First-principles data

## Pb2SbTaS6 in C2/m
SevenNet-l3i5 (machine-learned potential) results
remark: without LO-TO splitting
ω$_{max}$(Γ): 378 1/cm

## GaBPSb in Pmm2
PBEsol results
remark: without LO-TO splitting
ω$_{max}$(Γ): 706 1/cm

## AsSbSeTe$_{2}$ in P2$_{1}$/m, #11
PET-OMAD-S+D3(BJ) (machine-learned potential) results
remark: without LO-TO splitting
ω$_{max}$(Γ): 191 1/cm

## ordered GeS$_{0.5}$Se$_{0.5}$ in R$\bar{3}$m, #166, at 4 GPa
PBE results
remark: without LO-TO splitting
ω$_{max}$(Γ): 207 1/cm

## TaRhCo$_{2}$ in P4/mmm, #123, +1.5% biaxial strain in the (100) plane, other dimensions held
PET-OMat-S (machine-learned potential) results
remark: without LO-TO splitting
ω$_{max}$(Γ): 227 1/cm

## layered LiCoO2 in R-3m, +4.5% uniaxial strain along [0001], other dimensions held
PBEsol results
remark: without LO-TO splitting
ω$_{max}$(Γ): 567 1/cm
experiment: unstrained LiCoO2 (rhombohedral layered, R-3m): highest zone-centre phonon 595 cm⁻¹ (Raman spectroscopy)

## ordered Na$_{0.5}$Li$_{0.5}$BaAs in P$\bar{6}$2m, #189
PET-OMat-S (machine-learned potential) results
remark: without LO-TO splitting
ω$_{max}$(Γ): 289 1/cm

## Bi$_{2}$MgSnO$_{6}$ in P4/mmm, #123
MACE-MPA-0 (machine-learned potential) results
remark: without LO-TO splitting
ω$_{max}$(Γ): 783 1/cm

## SnSiO4 in F-43m
SevenNet-l3i5 (machine-learned potential) results
remark: without LO-TO splitting
ω$_{max}$(Γ): 1042 1/cm

## In2PAs in R3m
WC results
remark: without LO-TO splitting
ω$_{max}$(Γ): 303 1/cm

## InGaSe2 in R3m, +4.5% uniaxial strain along [1-100]
LDA results
remark: without LO-TO splitting
ω$_{max}$(Γ): 264 1/cm

## SnMoS$_{4}$ in P$\bar{6}$m2, #187, +3% uniaxial strain along [0001]
PBE+D3(BJ) results
remark: without LO-TO splitting
ω$_{max}$(Γ): 427 1/cm

## EuSiSb$_{2}$ in P3m1, #156
MACE-MPA-0 (machine-learned potential) results
remark: without LO-TO splitting
ω$_{max}$(Γ): 321 1/cm

## Zn$_{2}$HfSnO$_{6}$ in R3, #146, at 8 GPa
PBEsol results
remark: without LO-TO splitting
ω$_{max}$(Γ): 756 1/cm

## sphalerite-type cadmium selenide
PBEsol results
remark: without LO-TO splitting
ω$_{max}$(Γ): 167 1/cm
experiment: zone-centre TO phonon 169 cm⁻¹ (zincblende, 300 K)

## Hg3S2Se in P3m1, on the lattice of Cd3S2Se
LDA results
remark: without LO-TO splitting
ω$_{max}$(Γ): 297 1/cm